First-principles data

InV7O18 in P1, temperature: 300 | Boltzmann equation in PET-OMat, on a structure that the potential relaxed and DFT didn't | fractional contribution of the wave-like channel to κ_ph at T = 300 K from the BTE using a machine-learning potential (MLP) 53.92 % | 4ph share of the total scattering rate of heat-carrying phonons at 300 K (phonon BTE with an ML potential) 28.5 % | MFP below which phonons contribute 50% of κ_lat at 300 K (ML potential, BTE) 2.8 nm | a-axis lattice thermal conductivity at 300 K (BTE, machine-learned potential) 0.91 W/(m·K) | MLIP-based phonon thermal conductivity in the b direction at 300 K from Boltzmann transport theory 0.86 W/(m·K) | lattice thermal conductivity along the c axis at 300 K (BTE, MLIP) 0.62 W/(m·K)
β-NbON, start: r²SCAN | GW (G0W0@r2SCAN) | calculated E_gap 2.47 eV; vs measured: NbON (P21/c): optical gap 2.1 eV (at an unstated temperature, on a film)
Pb4La4Ti7O24 in Cmce | r2SCANh | high-frequency dielectric constant 5.29 | wavenumber of the lowest optical phonon at the Γ point -125 cm^-1 | frequency of the highest optical mode at the Γ point (LO–TO splitting included) 907 cm^-1
Fe3ScO6 in Ia-3 | r2SCAN | net magnetization 0.00 μB/atom
BaLaOF3 in P4/nmm | r2SCAN | modulus of elasticity in shear 37 GPa | tensile modulus 97 GPa
Sc2VC2 in P-3m1 | r2SCAN | theoretical density 4.09 g/cc | energy relative to competing phases 86 meV/atom | E_coh per atom 6.15 eV atom⁻¹ | DOS at the Fermi level 0.51 per eV per atom
CuAl4 in I4/mmm | r2SCAN | transport spin polarization (negative if minority spins dominate) 0.00 % | smallest principal plasma frequency 8.23 eV | maximum plasma frequency over all directions 9.72 eV | bulk resistivity times mean free path, ρ_0λ 7.4 10⁻¹⁶ Ω m² | ρλ along the best axis 6.9 10⁻¹⁶ Ω m² | ρλ along the worst axis 8.6 10⁻¹⁶ Ω m²
PrPd2In in Fm-3m | r2SCAN+rVV10, from the optical spectrum | plasma frequency ω_p of the free electrons 5.34 eV
ScTiO3 in Cc | HSE06 | formation enthalpy -3.38 eV atom⁻¹
Li4Fe2TeO8 in Pbam | r2SCAN+U | theoretical density 4.23 g/cc | energy relative to competing phases 59 meV/atom
RbNbS2 in P63/mmc | r2SCAN+rVV10 | formation enthalpy -1.38 eV atom⁻¹
CaSnSe2 in I41/amd | r2SCANh | net magnetization 0.00 μB/atom
YBiGaAlO6 in P21 | r2SCAN | modulus of elasticity in shear 97 GPa | tensile modulus 250 GPa
CuCl2 in Pbam | HSE06 | calculated E_gap 2.10 eV
1T-Li2NiO2 | r2SCAN | calculated minimum direct energy gap 2.98 eV
Hf(TeO3)2 in R-3 | r2SCAN+rVV10 | theoretical density 5.39 g/cc | energy relative to competing phases 116 meV/atom | E_coh per atom 5.13 eV atom⁻¹